DFT results

[DFT-LDA] trigonal C2 Lu3 (#164), constrained to the Y3C2 lattice: calculated electronic band gap = 0.00 eV
[PBEsol+DMFT] monoclinic nickel diphosphide, -1.5% (010) biaxial strain: largest long-lived d-shell local moment in the paramagnetic state = 0.018 μ_B, largest instantaneous d-shell moment m_inst = 0.949 μ_B
[AM05] cubic In1 O1 Sr3 (#221), -2% (001) biaxial strain (remark: doubtful): E_strain = 3.221 meV atom⁻¹
[DFT-LDA] monoclinic C1 Ge4 Si1 Sn2 (#6): volume per atom = 21.5 Å³ per atom
[GFN1-xTB (tight binding)] rhombohedral Ge3 Si1 (#160), +1.5% (0001) biaxial strain: E_strain = 4.660 meV atom⁻¹, average of the two in-plane principal stresses (tension taken as positive) = 2.048 GPa
[r2SCAN meta-GGA] monoclinic Al3 B1 N1 P3 (#8): ΔEf = -0.51 eV/atom
[SevenNet-l3i5 (machine-learned potential)] RbAsCl3F (P1) (remark: doubtful: it relaxed to a cell whose proportions differ from the given one's by over 8%; without LO-TO splitting): highest Γ-point phonon frequency = 545 1/cm
[r2SCAN meta-GGA] cubic Ge1 Nb1 Rh1 (#216), uniaxial strain ε = +1% along [110]: E_strain = 1.111 meV atom⁻¹, uniaxial stress (tension positive) = 2.148 GPa
[HSE06 hybrid DFT] trigonal Ag1 Cu1 F6 (#149) (remark: without LO-TO splitting): highest Γ-point phonon frequency = 528 1/cm
[AM05] tetragonal Al2 Ge1 Mg1 N4 (#121), +3% (100) biaxial strain: volume per atom = 11.4 Å³ per atom
[HSE06 hybrid DFT] monoclinic Cd1 Cs1 Li1 O2 (#12): me* = 0.35 mₑ
[SG4] rhombohedral Ba1 Sr1 Te2 (#166): total (electronic + ionic) dielectric constant = 12.1
[DFT (PBEsol)] monoclinic Br1 Cl1 H2 Rb4 (#10), pressure: 6 GPa: volume per atom = 24.4 Å³ per atom
[PET-OMAD-S (machine-learned potential)] trigonal In1 La1 Si2 (#164): lowest optical phonon frequency at Γ (imaginary shown as negative) = 53.65 1/cm
[LAK] orthorhombic C2 Hf3 N2 Ta1 (#65): D(E) averaged from about 0.2 eV below to about 0.2 eV above EF = 0.261 states/eV per atom
[r2SCAN meta-GGA] monoclinic lithium hydrogen selenide (#9), uniaxial strain ε = +0.8% along [001]: lowest optical phonon frequency at Γ (imaginary shown as negative) = 79.48 1/cm
[DFT (PBEsol)] rhombohedral copper aluminum telluride (#160), uniaxial strain ε = +3% along [1-100]: D(E) averaged from about 0.2 eV below to about 0.2 eV above EF = 0.106 states/eV per atom, E_strain = 4.092 meV atom⁻¹, uniaxial stress (tension positive) = 1.713 GPa
[PET-OMAD-S+D3(BJ) (machine-learned potential)] β-cadmium diphosphide (#96): ΔEf = -0.05 eV/atom
[vdW-DF3-opt1] orthorhombic Au1 Pd4 (#71), +1.5% (010) biaxial strain: calculated electronic band gap = 0.00 eV
[DFT-LDA] orthorhombic Ni1 W1 (#63) (remark: doubtful): Fermi velocity averaged over the Fermi surface = 3.800 10⁵ m/s
[HLE16] monoclinic Ga1 In3 S2 Se2 (#8): harmonic mean of the directional hole effective masses = 0.536 mₑ
[PET-OMat-S (machine-learned potential)] Hf4CoAl (I422): elastic modulus C11 = 126.0 GPa, elastic modulus C12 = 132.9 GPa, elastic modulus C13 = 101.1 GPa, elastic modulus C33 = 126.2 GPa, elastic modulus C44 = 22.33 GPa
[r2SCAN meta-GGA] rock-salt cadmium(II) sulfide, +1% axial strain along [110] at fixed cross-section: E_strain = 0.551 meV atom⁻¹, uniaxial stress (tension positive) = 1.297 GPa
[MS-PBEl] B19 TiAu, +1.5% (001) biaxial strain: D(E) averaged from about 0.2 eV below to about 0.2 eV above EF = 0.794 states/eV per atom, Fermi velocity averaged over the Fermi surface = 3.495 10⁵ m/s, near-EF spin polarization = 12.01 %, largest atomic spin magnetic moment = 0.862 μ_B, E_strain = 4.610 meV atom⁻¹, average of the two in-plane principal stresses (tension taken as positive) = 3.145 GPa [experimental value: unstrained TiAu (orthorhombic Pmma): ordered moment = 0.15 μB (for Ti, neutron diffraction)]
[HSE06 hybrid DFT] monoclinic Br4 In2 Na1 Rb1 (#10), constrained to the KNaIn2Br4 lattice: calculated electronic band gap = 2.96 eV
[r2SCAN meta-GGA] Sc4Al2CN (P-3m1): phonon-limited basal-plane resistivity at 300 K = 57.98 μΩ cm, c-axis electron-phonon resistivity at 300 K = 2088 μΩ cm, λ = 1.032, electronic MFP λe (T = 300 K) = 2.118 nm
[PET-MAD-S 1.6 (machine-learned potential)] rhombohedral Cd3 Mg2 Se1 Te4 (#160), +0.8% (10-10) biaxial strain: E_strain = 0.821 meV atom⁻¹, average of the two in-plane principal stresses (tension taken as positive) = 0.477 GPa
[r²SCAN+rVV10] triclinic O4 Pb2 Sn1 (#1): volume per atom = 17.6 Å³ per atom
[HSE06 hybrid DFT] NbCu5 (Cmmm): D(E) averaged from about 0.2 eV below to about 0.2 eV above EF = 0.263 states/eV per atom
[DFT-LDA] monoclinic Mo1 N4 W3 (#6) (remark: doubtful: it includes the strain energy of another functional's geometry): ΔEf = -0.44 eV/atom
[MS1] cubic Cu3 Ti1 (#221): D(E) averaged from about 0.2 eV below to about 0.2 eV above EF = 1.212 states/eV per atom, Fermi velocity averaged over the Fermi surface = 2.773 10⁵ m/s, near-EF spin polarization = 43.80 %, largest atomic spin magnetic moment = 0.912 μ_B
[HSE06+D3] H5NCl2 (Imm2), at 4 GPa (remark: without LO-TO splitting): highest Γ-point phonon frequency = 3312 1/cm